Calculated properties

B2 zirconium cobalt (#221); GGA-PBEsol; net magnetic moment 0.1 μB/atom
wurtzite GaN (P63mc); GGA-PBE; formation energy -0.4 eV/atom; vs experiment: formation enthalpy -100 kJ/mol
Fe3Al2Si3O12 (Ia-3d); optB88-vdW; spin moment of Fe 3.42 μB
Cr2O3 (R-3c); RPBE; highest phonon at Γ with LO-TO splitting 625 cm⁻¹
B2 TiRu (#221); OFR2; lattice constant a 3.054 Å; vs experiment: a = 3.06 Å
pyrite-type RuS2 (Pa-3); HSEsol; formation energy -0.9 eV/atom; vs experiment: formation enthalpy -47 kcal/mol, or -0.679 eV/atom (298 K)
galena (lead sulfide) (#225); BLYP; elastic constant C33 103 GPa; elastic constant C44 20.8 GPa; elastic constant C66 20.8 GPa; vs experiment: C44 23 GPa (300 K)
sillenite-type Bi12GeO20; r2SCAN0; calculated least direct gap 5.08 eV